Simulation summary

When La3Zn [Pm-3m] is calculated with GGA-PBEsol, the lowest ω_opt(Γ) (< 0 if imaginary) is -52.88 cm⁻¹.

We ran LDA on Nb1 O8 Sc2 Ta1 [P2] (+2.4% uniaxial strain along [100], other dimensions held) and found that its CBM effective mass is 1.91 m₀.

When CdGeS2 [I4/mcm] (+3.6% biaxial strain in the (001) plane) is calculated with rev-vdW-DF2, the cell parameter a is 8.710 Å, the c is 5.852 Å, the calculated density is 3.728 g/cm^3, the mean nearest-neighbour (NN) spacing is 2.443 Å, the minimum first-shell coordination distance d_min of Ge is 2.282 Å and the d_max from Ge to its first coordination shell is 2.282 Å.

We ran PET-OMat-S (machine-learned potential) on Ag1 Co1 O2 [P6₃/mmc] and found that its V/N is 11.2 Å3/atom.

When Al3 B3 N4 P2 [Cm] is calculated with vdW-DF-C09, the V/N is 11.9 Å3/atom.

When unstrained LiGaO2 (Pna21) is measured, the band gap is 5.6 eV (powder, optical band gap). We ran PBE0@PBE on α-LiGaO₂ (+1.2% uniaxial strain along [11-20]) and found that its computed direct band gap is 6.521 eV.

Measurements on KTaO3 (Pm-3m) find a highest zone-centre phonon of 838 cm⁻¹ (cubic perovskite, 232 K, infrared reflectance). When KTaO3 [Pm-3m] is calculated with GGA-PBEsol (remark: without LO-TO splitting), the highest phonon wavenumber at q = 0 (without LO–TO splitting) is 532 cm⁻¹.

When ordered Sn₀.₅Si₀.₅C [P4̄m2] (on the lattice of TiSiC2) is calculated with GGA-PBE, the lowest ω_opt(Γ) (< 0 if imaginary) is 241.2 cm⁻¹.

We ran GGA-PBE on Fe2GaSb [P21] (-2.4% biaxial strain in the (001) plane) and found that its V/N is 14.3 Å3/atom.

When Al1 Ba2 O6 Ta1 [P4/mmm] is calculated with GGA-PBE, the lowest ω_opt(Γ) (< 0 if imaginary) is 98.25 cm⁻¹, the relative permittivity εr (electronic contribution, averaged over directions) is 4.898 and the mean long-wavelength refractive index is 2.213.

We ran GGA-PBEsol on ordered Sn₀.₅Si₀.₅O₂ [P2] (-3% uniaxial strain along [010]) and found that its energy difference ΔE with respect to the unstrained lattice is 1.402 meV/atom and its uniaxial stress (+ tensile, − compressive) is -0.889 GPa.

We ran AM05 on VMoN2 [P-3m1] (+3% uniaxial strain along [0001]) and found that its N(E) within ~0.2 eV of EF is 0.488 states/eV per atom and its average vF is 4.954 10⁵ m/s.

We ran GGA-PBE on CaCuP [P63/mmc] (-0.75% biaxial strain in the (0001) plane) (remark: doubtful) and found that its N(E) within ~0.2 eV of EF is 0.124 states/eV per atom.

Measurements on C1 F1 K1 O3 Sr1 (P-6m2) find an optical gap of 6.36 eV (single crystal, UV transmission cut-off wavelength). When C1 F1 K1 O3 Sr1 [P6̄m2] is calculated with B3LYP, the computed band gap is 6.06 eV.

When Al3 Nb1 Pt2 [Pmc2₁] is calculated with LDA, the N(E) within ~0.4 eV of EF is 0.448 states/eV per atom.

When Al1 Ga5 N6 [R3] (-1% uniaxial strain along [0001]) is calculated with r2SCAN+D3(BJ), the direction-averaged hole mass mh (harmonic mean) is 0.568 m₀.

When Mo2 Nb1 S8 W1 [Cm] (+1.2% uniaxial strain along [010]) is calculated with PBE+D3(BJ) (remark: doubtful: the average over energy may be far from the value at the Fermi level itself, and can even change the other way), the N(E) within ~0.4 eV of EF is 0.236 states/eV per atom.

When O6 Pb2 Sc1 Ta1 [Amm2] (+1% uniaxial strain along [001]) is calculated with MACE-MPA-0 (machine-learned potential), the lowest ω_opt(Γ) (< 0 if imaginary) is 41.07 cm⁻¹.

When Ge6 Ir7 Ti4 [Im3̄m] is calculated with r²SCAN (remark: doubtful: it includes the strain energy of another functional's geometry), the ΔEf is -0.66 eV per atom.

We ran GGA-PBEsol on Hf4 N5 Nb1 [I4/mmm] and found that its ΔEf is -1.81 eV per atom.

We ran GGA-PBEsol on Nb3 O8 Zr1 [Cmmm] (+1.2% biaxial strain in the (010) plane) and found that its energy difference ΔE with respect to the unstrained lattice is 4.897 meV/atom and its mean in-plane normal stress in the tension-positive convention is 6.089 GPa.

We ran PET-OMat-S (machine-learned potential) on LuGaPAs [Pmm2] (+0.8% biaxial strain in the (010) plane) and found that its V/N is 26.9 Å3/atom.

In the lab, GeO2 (amorphous) shows a Poisson's ratio of 0.214 (glass) and a longitudinal speed of sound of 3510 m/s. In the lab, GeO2 (rutile, P42/mnm) shows a transverse speed of sound of 4.85 km/s (polycrystal). In the lab, GeO2 (tetragonal, P42/mnm) shows a Debye temperature of 870 K. We ran rigid-ion Morse (force field) on GeO2 [R32] and found that its second-order elastic constant C44 is 27.35 GPa, its Poisson's ratio (Hill) is 0.357, its longitudinal wave velocity of the polycrystalline aggregate is 5.030 km s⁻¹, its transverse wave speed cT in a polycrystalline solid is 2.369 km s⁻¹ and its Debye temperature ΘD from the average sound velocity is 291.1 K.

Measurements on unstrained NiGe (Pnma) find a volume of 13.40 Å³/atom (diffraction). We ran MACE-MPA-0 (machine-learned potential) on MnP-type NiGe (+0.8% uniaxial strain along [100]) and found that its V/N is 13.7 Å3/atom.